DFT (PBE) predicts that Ag in Fm-3m has an elastic constant C44 of 41.56 GPa, a Poisson's ratio (Hill average) of 0.362, a longitudinal speed of sound in a polycrystal of 3.562 km/s, a transverse speed of sound in a polycrystal of 1.655 km/s and an elastic Debye temperature of 212.4 K. Measurements on it find a C44 of 45.5 GPa (single crystal, 298 K), a Poisson's ratio of 0.37 (fcc, 298 K), a longitudinal speed of sound of 3600 m/s (typical value), a transverse speed of sound of 1.61 km/s (polycrystal, 295 K) and a Debye temperature of 225 K (compiled low-temperature limit).
PET-OMAD-S (machine-learned potential) gives silver bismuth sulfide in No. 166 an elastic constant C44 of 17.89 GPa, a Poisson's ratio (Hill average) of 0.364, a longitudinal speed of sound in a polycrystal of 3.541 km/s, a transverse speed of sound in a polycrystal of 1.635 km/s and an elastic Debye temperature of 198.0 K. As measured, AgBiS2 (cation-disordered rock salt cubic, Fm-3m) has a longitudinal speed of sound of 3.047 km/s and a transverse speed of sound of 1476 m/s.
MACE-MPA-0 (machine-learned potential) predicts that AlCo2Ag in No. 123 has an elastic constant C44 of 109.9 GPa, a Poisson's ratio (Hill average) of 0.322, a longitudinal speed of sound in a polycrystal of 5.142 km/s, a transverse speed of sound in a polycrystal of 2.638 km/s and an elastic Debye temperature of 371.9 K.
DFT (LDA) gives B2 ZrRu in Pm-3m an elastic constant C44 of 72.43 GPa, a Poisson's ratio (Hill average) of 0.317, a longitudinal speed of sound in a polycrystal of 5.900 km/s, a transverse speed of sound in a polycrystal of 3.052 km/s and an elastic Debye temperature of 398.5 K.
DFT (PBE) gives HfNiGe in No. 216 an elastic constant C44 of 86.22 GPa, a Poisson's ratio (Hill average) of 0.261, a longitudinal speed of sound in a polycrystal of 5.007 km/s, a transverse speed of sound in a polycrystal of 2.849 km/s and an elastic Debye temperature of 367.9 K.
PET-OMAD-S (machine-learned potential) predicts that zircon-type scandium phosphate in No. 141 has an elastic constant C44 of 96.16 GPa, a highest zone-centre vibration of the computed cell of 1052 cm⁻¹, a Poisson's ratio (Hill average) of 0.275, a longitudinal speed of sound in a polycrystal of 8.528 km/s, a transverse speed of sound in a polycrystal of 4.753 km/s and an elastic Debye temperature of 720.4 K.
MEAM (force field) predicts that hcp Y in P63/mmc has an elastic constant C44 of 21.73 GPa, a Poisson's ratio (Hill average) of 0.281, a longitudinal speed of sound in a polycrystal of 4.125 km/s, a transverse speed of sound in a polycrystal of 2.278 km/s and an elastic Debye temperature of 235.2 K. In experiments on it, the C44 is 24.31 GPa, the Poisson's ratio is 0.27 (α), the longitudinal speed of sound is 4.1 km/s (293 K), the transverse speed of sound is 2.52 km/s and the Debye temperature is 256 K (hexagonal, low-temperature value).
DFT (PBEsol) gives RbO3I in R3m an elastic constant C44 of 18.59 GPa, a highest zone-centre vibration of the computed cell of 758.3 cm⁻¹, a Poisson's ratio (Hill average) of 0.229, a longitudinal speed of sound in a polycrystal of 3.273 km/s, a transverse speed of sound in a polycrystal of 1.941 km/s and an elastic Debye temperature of 244.9 K.
PET-OMat-S (machine-learned potential) predicts that ZrHfC2 in P4/mmm (on the lattice of ZrTaC2) has an elastic constant C44 of 160.7 GPa, a Poisson's ratio (Hill average) of 0.228, a longitudinal speed of sound in a polycrystal of 7.280 km/s, a transverse speed of sound in a polycrystal of 4.319 km/s and an elastic Debye temperature of 621.6 K.
DFT (PBEsol) predicts that AuCuAl in No. 216 has an elastic constant C44 of 1.22 GPa, a Drude plasma energy (mean over directions) of 9.016 eV, a resistivity times mean free path, ρλ (mean over directions) of 7.196 10⁻¹⁶ Ω m² and a Poisson's ratio (Hill average) of 0.489.
PET-OMat-S (machine-learned potential) gives GaAl2BN4 in I-42m an elastic constant C44 of 194.0 GPa, a Poisson's ratio (Hill average) of 0.224, a Vickers hardness (empirical estimate) of 21.95 GPa, a longitudinal speed of sound in a polycrystal of 9.940 km/s, a transverse speed of sound in a polycrystal of 5.929 km/s and an elastic Debye temperature of 920.5 K.
DFT (PBE) predicts that B2 RuGa in No. 221 has an elastic constant C44 of 109.1 GPa, a Poisson's ratio (Hill average) of 0.303, a longitudinal speed of sound in a polycrystal of 5.633 km/s, a transverse speed of sound in a polycrystal of 2.997 km/s and an elastic Debye temperature of 414.9 K.